{"formula": "ordered TaAs₀.₅P₀.₅", "sg": "Cm, #8", "xc": "DFT (PBEsol)", "volume [Å³/atom]": 16.2}
{"formula": "LiYTe₂", "sg": "I4₁/amd, #141", "xc": "DFT-LDA", "volume [Å³/atom]": 26.7}
{"formula": "AuCuSi", "sg": "F-43m", "xc": "SevenNet-l3i5 (machine-learned potential)", "volume [Å³/atom]": 16.1}
{"formula": "Fe3Co4Ge2", "sg": "P-3m1", "xc": "PET-OMat-S (machine-learned potential)", "volume [Å³/atom]": 11.7}
{"formula": "Rb2Li2ThO4", "sg": "C2/m", "case": "+1.5% biaxial strain in the (010) plane", "xc": "r2SCAN+D3(BJ)-ATM", "volume [Å³/atom]": 16.3}
{"formula": "RuAuBi2O6", "sg": "R3", "xc": "SevenNet-l3i5 (machine-learned potential)", "volume [Å³/atom]": 15.1}
{"formula": "Hf3TaNb2Au2", "sg": "I4mm", "xc": "MS1", "volume [Å³/atom]": 18.6}
{"formula": "YRuIrSi₂", "sg": "I4̄m2, #119", "xc": "AM05", "volume [Å³/atom]": 16.1}
{"formula": "Rh₅Zn", "sg": "P4/mmm, #123", "xc": "DFT-LDA", "volume [Å³/atom]": 13.2}
{"formula": "TiTa2Ru", "sg": "F-43m", "case": "at 9 GPa", "xc": "DFT (PBEsol)", "volume [Å³/atom]": 15.2}
{"formula": "KNbO3", "sg": "P4mm", "case": "-1% uniaxial strain along [001]", "xc": "DFT (PBEsol)", "volume [Å³/atom]": 12.7, "measured": "unstrained KNbO3 (P4mm): volume 12.98 Å³/atom (diffraction)"}
{"formula": "ZrSiTe", "sg": "P4/nmm, #129", "xc": "SCAN+rVV10", "volume [Å³/atom]": 22.4, "measured": "volume 21.66 Å³/atom (295 K, diffraction)"}
{"formula": "V₃Fe", "sg": "Pm3̄n, #223", "xc": "PET-OMat-S (machine-learned potential)", "volume [Å³/atom]": 12.5}
{"formula": "ordered Sb₁.₅P₀.₅As₂Al", "sg": "R3m, #160", "xc": "PET-MAD-S 1.6 (machine-learned potential)", "volume [Å³/atom]": 29.8}
{"formula": "ordered In₀.₂₅Ga₀.₇₅N", "sg": "P4̄m2, #115", "case": "uniaxial [100] strain of +1.5%", "xc": "DFT (PBEsol)", "volume [Å³/atom]": 12.4}
{"formula": "LaPtSi", "sg": "I4₁md, #109", "xc": "PET-OMat-S (machine-learned potential)", "volume [Å³/atom]": 22.4}
{"formula": "ordered In₀.₅Ga₀.₅Sb₀.₇₅As₀.₂₅", "sg": "P3m1, #156", "xc": "OFR2", "volume [Å³/atom]": 29.8}
{"formula": "V₄W", "sg": "I4/m, #87", "xc": "r2SCAN+SOC", "volume [Å³/atom]": 13.8}
{"formula": "FeSi", "sg": "Pm3̄m, #221", "xc": "optB88-vdW", "volume [Å³/atom]": 10.7}
{"formula": "Li₂TiO₃", "sg": "Cmmm, #65", "xc": "optB86b-vdW", "volume [Å³/atom]": 9.3, "measured": "Li2TiO3 (C2/c): volume 8.86 Å³/atom (diffraction)"}
{"formula": "ordered Cd₀.₇₅Hg₀.₂₅S₀.₅Te₀.₅", "sg": "R3m, #160", "xc": "HSE06 hybrid DFT", "volume [Å³/atom]": 30.2}
{"formula": "WGe₃O₈", "sg": "Immm, #71", "xc": "DFT (PBEsol)", "volume [Å³/atom]": 10.1}
{"formula": "BaYAg2", "sg": "P4/mmm", "xc": "SevenNet-l3i5 (machine-learned potential)", "volume [Å³/atom]": 29.6}
{"formula": "InCu", "sg": "P63/mmc", "xc": "DFT (PBEsol)", "volume [Å³/atom]": 18.3}